Calculated properties

Compound  Symmetry  System  Theory  Remark  Largest spin moment on one atom [μB]  measured
FePd3  Pmmm, no. 47  (110) face, 6.7-Å-thick slab  PBE  doubtful: differences from other cells or methods may come from unequal k-meshes, smearings or other settings  3.295  -
MnS2  Pa-3, no. 205  (001) face, 5.4-Å-thick slab  PBE  -  3.254  -
MnO3Se  Pnma, no. 62  -  LDA  not the ground state  4.797  ordered moment 4.64 μB (for Mn, 2.6 K, neutron powder diffraction)
GeHfO4  P63mc  H substituting for O (site 1 of 2), 1 in 24  PBEsol  doubtful  0.100  -
Br3Cr  R-3, no. 148  ultrathin sheet, number of layers: 2  HSE06  -  2.959  -
BrINi  R3m, no. 160  -  rev-vdW-DF2  -  1.268  -
ordered Mg0.5Zn0.5Se  P3m1, no. 156  neutral point defect Mg(i), 36 atoms per supercell  LDA  -  0.000  -
zircon-type CaCrO4  -  neutral point defect Vac(O), 36 atoms per supercell  PBE  doubtful  1.159  -
hexagonal GeO2  -  point defect N(O), 16.7% N doping  PBEsol  doubtful  0.310  -
Cl9Cr2Rb3  P63/mmc, no. 194  -  PBEsol+U  -  2.979  -
Cl3K2Rb  I4/mmm, no. 139  point defect S(Cl) (next to 2 K and 4 Rb), 1-in-15 replacement  PBEsol  doubtful  0.765  -
Ba2MnMoO6  Fm-3m  -  SCAN  doubtful: the moment doesn't fit the electron count, so bands are partly filled on this k-mesh  3.907  ordered moment 4.04 μB (cubic rock-salt-ordered double perovskite, powder, for Mn, neutron diffraction)
Ca16SCl31  R3m  -  LDA  -  0.769  -
Sn2GeSiO8  Cmmm  neutral Sn vacancy, 24-atom cell  PBE+D3  -  0.762  -
Li2MgMn3O8  R-3m, no. 166  -  PBE  -  2.466  Li2MgMn3O8 (cation-ordered cubic spinel, P4332): ordered moment 3 μB (powder, for Mn, 1.8 K, SQUID magnetisation isotherm up to 7 T)
L12 FePt3  -  -  PBEsol  -  3.261  ordered moment 3.3 μB (for Fe, neutron diffraction)
Sr3CdIrO6  R-3c  -  LDA  -  0.300  -
Mn2O8SSe  Amm2, no. 38  -  rSCAN  -  4.476  -
Cu4GeMn2S8Si  Pm, no. 6  -  HSEsol  -  4.446  -
As2Co2Sr  I4/mmm, no. 139  (101) face, 3.8-Å-thick slab  RPBE  -  0.890  -
CrO3Y  Pnma, no. 62  -  LDA  not the ground state  2.935  ordered moment 2.96 μB (for Cr, 4.2 K)
calcite-type CNiO3  -  -  r2SCAN+rVV10  -  1.690  ordered moment 1.9 μB (for Ni, at 4.5 K, by neutron diffraction, on a powder)
Mn2Na14O9  P-3, no. 147  -  r2SCAN  -  4.334  -
MnO  R-3m, no. 166  -  vdW-DF  -  4.359  ordered moment 4.61 μB (for Mn, 2 K, neutron powder diffraction)
Ag2Cr3S2Se4Te  P3, no. 143  -  HSE06  -  1.675  -
Al5GaP6  C222, no. 21  neutral point defect P(i), 24 atoms per supercell  r2SCAN+D3(BJ)  -  0.132  -
MgNiO6Ti2  R3, no. 146  -  PBE  -  1.591  -
AsLi2NbO6  R3, no. 146  point defect Mo(Nb), 1-in-4 replacement  PBE  -  0.596  -
NiBi2SnO6  R3  neutral Bi vacancy (site 1 of 2), 30-atom cell  PBEsol  -  0.936  -
O4SnV  Cmmm, no. 65  (100) face, 13.0-Å-thick slab  vdW-DF-C09  -  1.035  -
CoF4Mg  Cmmm, no. 65  -  PBEsol  -  2.627  -
KO4Re  C2/c, no. 15  neutral point defect H(i), 24 atoms per supercell  PBEsol  doubtful  0.595  -